First-principles data

PBE predicts that monoclinic ZrTi2O6 (C2, monoclinic) has a V/N of 21.6 Å^3/atom. HSE06@PBE gives orthorhombic ordered Mg0.5Zn0.5O (Pmn21, orthorhombic) a calculated energy gap of 3.52 eV. In the lab, Mg0.5Zn0.5O (alloy) shows a band gap of 4.5 eV (film, metastable solid solution). PBEsol predicts that Nb3VSe6 (P6322) (+2.25% uniaxial strain along [1-100], other dimensions held) has a magnetization M of 0.20 μ_B/atom. GFN1-xTB (tight binding) gives trigonal ordered Sn0.25Ge0.75 (P3m1, trigonal) (+0.8% biaxial strain in the (0001) plane) a V/N of 26.4 Å^3/atom. GFN1-xTB (tight binding) gives bcc Nb (+2% biaxial strain in the (001) plane) an E_strained − E_unstrained of 6.523 meV/atom and a direction-averaged in-plane stress σ_ip (positive for tension) of 2.492 GPa. PBE+D3(BJ) gives GeSiN2 (R3m) a V/N of 13.2 Å^3/atom. PBEsol gives trigonal InGa5P3As3 (P3m1, trigonal) an orientationally averaged effective hole mass (harmonic average) of 0.084 mₑ. LDA predicts that an atomically thin sheet of MoTe2 has a lowest zone-center optical phonon frequency (negative if imaginary) of 119.5 1/cm. PET-OMAD-S (machine-learned potential) gives ScInGaN3 (P-3m1) a C44 of 93.60 GPa, a Hill-averaged Poisson ratio of 0.270, a longitudinal sound velocity v_l (polycrystalline) of 6.923 km/s, a transverse elastic wave velocity in the polycrystal of 3.884 km/s and a θ_D from elastic constants of 577.9 K. PBEsol gives orthorhombic ZrTi2VSi4 (Pmmm, orthorhombic) (+3% shear strain between [100] and [010]) a calculated energy gap of 0.00 eV. PBEsol predicts that scheelite ThGeO4 (-1.5% biaxial strain in the (001) plane) has an E_strained − E_unstrained of 5.545 meV/atom and a direction-averaged in-plane stress σ_ip (positive for tension) of -4.743 GPa. PBEsol predicts that orthorhombic AlSb (Cmcm, orthorhombic) (-1.5% uniaxial strain along [010]) has a V/N of 22.8 Å^3/atom. In the lab, unstrained AlSb (F-43m) shows a volume of 28.86 Å³/atom (diffraction).